Calculated properties

compound, symmetry, case, theory, result, expt.
H8NC3Cl, "P2_1/c, no. 14", -, r2SCAN, lattice constant a 5.258 Å; lattice constant b 14.98 Å; lattice constant c 7.563 Å; density 1.255 g/cm³; mean distance to the nearest neighbour 1.156 Å; β of the conventional cell 123.8 °, "a = 5.255 Å (single crystal, 293 K, single-crystal X-ray diffraction, on the paper's own axes)"
Hf4ZrTiN4O6, Cm, at 6 GPa, r2SCAN, lattice constant a 10.27 Å; lattice constant b 3.956 Å; lattice constant c 10.35 Å; density 7.940 g/cm³; mean distance to the nearest neighbour 2.034 Å; shortest distance from N to its first shell of neighbours 2.022 Å, -